When RbTl2InBr4 (P2/m) is calculated with PET-MAD-S 1.6 (machine-learned potential), the volume is 38.0 Å³ per atom.
We ran HSE on Zr8MgAl (P4/m) and found that its volume is 22.3 Å³ per atom.
When Mg2HfTiO6 (R3) (-0.75% uniaxial strain along [0001]) is calculated with SevenNet-0 (machine-learned potential), the volume is 11.0 Å³ per atom.
Measurements on LaInO3 (Pnma) at ambient pressure find a volume of 13.97 Å³/atom (295 K, diffraction). When LaInO3 (P6_3/mmc) (at 16 GPa) is calculated with HSE, the volume is 14.2 Å³ per atom.
We ran GGA-PBEsol on In2CoNiSb2 (R3m) (-1% biaxial strain in the (10-10) plane) and found that its volume is 19.1 Å³ per atom.
When Ge5SSeTe3 (Cm) is calculated with LDA, the volume is 23.7 Å³ per atom.
We ran GGA-PBEsol on VCo2 (Immm) and found that its volume is 10.9 Å³ per atom.
When Y2PtTe (R-3m) is calculated with GAM, the volume is 28.3 Å³ per atom.